According to SevenNet-0 (machine-learned potential), a sheet of SnS has a lowest zone-center optical phonon frequency (negative if imaginary) of 45.26 cm-1. At the SevenNet-l3i5 (machine-learned potential) level, LuScN$_2$ (P4/mmm) shows a mean atomic volume of 13 Å³/atom. At the GGA-PBE level, LaPbAlNbO$_6$ (P4$_2$/mmc) shows a near-Fermi-level density of states (DOS, window half-width ≈ 0.4 eV) of 0.326 states/eV per atom and a ΔE relative to the F-43m configuration of 8.832 meV per atom. According to GGA-PBE, a sheet of Mo3S4Se2 (+1% biaxial strain in its plane) (remark: doubtful) has an electron affinity of 4.3 eV. According to GGA-PBEsol, AlN (+2% uniaxial strain along [11-20]) has a mean atomic volume of 11 Å³/atom. In the lab, unstrained AlN (P63mc) shows a volume of 10.43 Å³/atom (diffraction). According to MACE-MPA-0 (machine-learned potential), Si$_3$Ge$_3$P$_8$ (Pm) has a ΔH$_f$ of 0.1 eV atom⁻¹. According to GGA-PBEsol, ScAg$_2$ (I4/mmm) has a ρ$_{calc}$ of 8.014 g/cm3, a mean nearest-neighbour (NN) spacing of 2.878 Å, a unit cell dimension a of 3.503 Å, a cell parameter along the c axis of 8.805 Å and a mean distance between the silver site and the 14 closest atoms of 3.065 Å. Experiment gives it a = 3.519, c = 8.992 Å (MoSi2 type). According to PET-MAD-S 1.6 (machine-learned potential), TiGeO$_4$ (Pmmm) (-2% uniaxial strain along [100]) has an E(ε) − E(0) of 5.351 meV per atom and a uniaxial stress (tension positive) of -8.822 GPa. At the WC level, Co$_4$HfZrSi$_4$ (C2/m) (+1.5% uniaxial strain along [001], other dimensions held) shows a near-Fermi-level density of states (DOS, window half-width ≈ 0.2 eV) of 0.573 states/eV per atom. According to rigid-ion Morse (force field), MgZnO$_2$ (P4/mmm) (+2% uniaxial strain along [100]) has a lowest zone-center optical phonon frequency (negative if imaginary) of 190.9 cm-1. According to WC, Ru has a near-Fermi-level density of states (DOS, window half-width ≈ 0.2 eV) of 0.800 states/eV per atom and a mean magnitude of the group velocity on the Fermi surface of 6.539 10⁵ m/s. According to PET-OMat-S+D3(BJ) (machine-learned potential), Au$_5$HCl$_4$ (I4/mmm) (at 1.5 GPa) has a mean atomic volume of 22 Å³/atom. According to PET-MAD-S 1.6 (machine-learned potential), Ba$_2$HfZrO$_6$ (P4/mmm) (-1.6% biaxial strain in the (110) plane) has a mean atomic volume of 14 Å³/atom. According to GGA-PBE, Zn$_2$Si$_2$S$_3$Te$_3$ (C2/m) has a calculated bandgap of 0.0 eV. According to GGA-PBEsol, La2AlInGeSi (Imm2) (+1.5% uniaxial strain along [100], other dimensions held) has a mean nearest-neighbour (NN) spacing of 2.728 Å, a minimum distance from Al to its nearest neighbors of 2.446 Å and a distance from Al to its farthest first-shell neighbor of 2.453 Å. At the GGA-PBE level, PdNi3 (Cmmm) shows a mean atomic volume of 12 Å³/atom. At the HSE level, In2PAs (P-4m2) (at 2 GPa) shows a calculated bandgap of 0.6 eV. According to SevenNet-0 (machine-learned potential), MnFe2Ni9 (P-3m1) (-0.75% biaxial strain in the (0001) plane) has a mean atomic volume of 11 Å³/atom. According to PBE+D3(BJ), CuBr-IV (P4/nmm) (+2.25% biaxial strain in the (001) plane) (remark: doubtful: the cell may not be fully relaxed) has a lowest zone-center optical phonon frequency (negative if imaginary) of 45.49 cm-1, a mean high-frequency relative permittivity of 5.576 and a long-wavelength refractive index n$_∞$ averaged over polarisation directions of 2.361. When unstrained CuBr (F-43m) is measured, the electronic permittivity is 4.4. When unstrained CuBr (zincblende, F-43m) is measured, the refractive index is 2.16 (single crystal, at 535 nm, 298 K). At the Vashishta (force field) level, 2H-SiC (+0.75% biaxial strain in the (10-10) plane) shows a mean atomic volume of 10 Å³/atom. Experimentally, unstrained SiC (P63mc) has a volume of 10.34 Å³/atom (diffraction). According to r²SCAN, In$_3$GaTe$_2$Se$_2$ (C2) (-0.8% uniaxial strain along [001]) has a distance from In to its farthest first-shell neighbor of 4.584 Å and an average lateral strain of 0.325 %. According to GFN1-xTB (tight binding), SnSi3 (P3m1) has a mean atomic volume of 24 Å³/atom. According to r²SCAN, GaSc$_5$N$_6$ (Amm2) (-1.5% biaxial strain in the (001) plane) has a distance from Sc to its farthest first-shell neighbor of 2.215 Å and a perpendicular strain ε$_⊥$ along the (001) normal of 1.592 %. At the PBE0@PBE level, ilmenite-type LiTaO3 (R-3) shows a calculated smallest direct gap of 6.997 eV. In experiments on LiTaO3 (R3c), the smallest direct gap is 4.9 eV (298 K).